DFT results

Formula & Space group & System & Method & Result & observed \\
\hline
rhombohedral ordered RaTe$_{0.5}$S$_{0.5}$ & R$\bar{3}$m, no. 166 & - & r2SCAN+rVV10 & hole mass (in the ab plane) 0.87 m_e; hole mass (along c) 1.5 m_e & - \\
triclinic UCuKS$_4$ & P$\bar{1}$, no. 2 & - & r2SCAN & mean electron effective mass 8.70 m_e & - \\
triclinic Rh$_2$NiF$_{12}$ & P$\bar{1}$, no. 2 & - & r2SCAN+U+rVV10 & mean spins with what they induce (Ni) 2 μB; mean spins with what they induce (Rh) 2 μB & - \\
orthorhombic ScSrCsF$_6$ & Imma, no. 74 & - & r2SCAN & energy above hull 51 meV/atom; cohesive energy 5.28 eV/atom; density 3.74 g/cm³ & - \\
orthorhombic WSr$_2$O$_5$ & Pnma, no. 62 & - & r2SCAN shifted to the HSE06 gap & refractive index at 589 nm (along a) 2.07; refractive index at 589 nm (along b) 2.11; refractive index at 589 nm (along c) 2.10 & - \\
cubic RuCoFeSi & F$\bar{4}$3m, no. 216 & - & r2SCAN & magnetisation 1.22 T; spin polarisation at Fermi level 91 % & saturation moment per atom 1.2 μB (5 K, isothermal magnetisation) \\
orthorhombic Ta$_2$MgS$_4$ & Imm2, no. 44 & - & r2SCAN & hole mass (along b) 0.37 m_e; hole mass (along a) 0.71 m_e; hole mass (along c) 0.84 m_e & - \\
orthorhombic AlZn$_3$Zr$_2$ & Fmmm, no. 69 & - & r2SCAN & nearest neighbours (Zn–Zn) 2.46 Å; nearest neighbours (Zn–Al) 2.49 Å; nearest neighbours (Zr–Zn) 2.94 Å; nearest neighbours (Zr–Al) 2.96 Å & - \\
triclinic Sc$_{11}$Sb$_3$O$_{24}$ & P1, no. 1 & antimony-121 Mössbauer spectra & r2SCAN & mean isomer shift against InSb 8.02 mm/s & - \\
CuRh(SO4)2 & C2/m & - & r2SCAN & mean Bader basin volume (Cu) 10.9 Å³; mean Bader basin volume (Rh) 12.5 Å³; mean Bader basin volume (S) 3.7 Å³; mean Bader basin volume (O) 13.4 Å³ & - \\
rhombohedral OsRbF$_6$ & R$\bar{3}$m, no. 166 & - & r2SCAN shifted to the HSE06 gap & refractive index at 589 nm (across c) 1.58; refractive index at 589 nm (along c) 1.60 & - \\
monoclinic Sn$_2$Ca$_3$N$_2$ & P2$_1$/m, no. 11 & - & r2SCAN & electrons per atom (filled shells, Sn 5s) 1.5; band centre from the Fermi level (filled shells, Sn 5s) -7.09 eV; electrons per atom (filled shells, Sn 5p) 2.7; band centre from the Fermi level (filled shells, Sn 5p) -2.54 eV; electrons per atom (filled shells, N 2p) 4.6; band centre from the Fermi level (filled shells, N 2p) -2.58 eV & - \\